HSE06 gives Sn3GeO8 (Immm) a calculated band gap of 2.97 eV.
HSE06 gives NbCoIrSi2 (I-4m2) a calculated band gap of 0.00 eV.
HSE06 predicts that Zr6NiGa2 (P-62m) (at 4 GPa) has a calculated band gap of 0.00 eV.
HSE06 predicts that Nb2O5 (C2/m) has a calculated band gap of 4.00 eV. Experiment gives Nb2O5 (phase not stated) a band gap of 3.4 eV (n-type).
HSE06 gives WZrTa2Ge2 (I4mm) (on the lattice of HfZrTa2Ge2) a calculated band gap of 0.00 eV.
HSE06 predicts that LiMgZrAu (F-43m) has a calculated band gap of 0.60 eV.
v2-sregTM gives AlB2N3 (P3m1) (at 10 GPa) a calculated band gap of 3.18 eV.
BEEF-vdW gives TaNbW2Mo8 (P-1) a calculated band gap of 0.00 eV.
optPBE-vdW predicts that MgLa2SnO6 (R-3) (+2.4% uniaxial strain along [0001]) has a calculated band gap of 3.90 eV.
HISS predicts that SrCuH3 (Cmc2_1) (at 2.5 GPa) has a calculated band gap of 2.52 eV.
evGW0@r2SCAN predicts that Ga2AlP2N (I-4m2) has a calculated band gap of 1.68 eV.
HSE06 gives PbSn3Te4 (Cmmm) a calculated band gap of 0.37 eV.
GW (G0W0 from r2SCAN) gives ScCuSe2 (P-42_1m) a calculated band gap of 1.57 eV.
HSE06 gives rutile PbO2 a calculated band gap of 0.37 eV. Experiment gives it an optical gap of 1.7 eV (β).
r²SCAN gives delafossite PdCoO2 (R-3m) (+2.4% shear strain between [11-20] and [0001]) a calculated band gap of 0.00 eV. In experiments on unstrained PdCoO2 (delafossite, R-3m), the band gap is 0 eV (metallic, no gap).
HSE06 gives HfSiCSn (P3m1) a calculated band gap of 0.00 eV.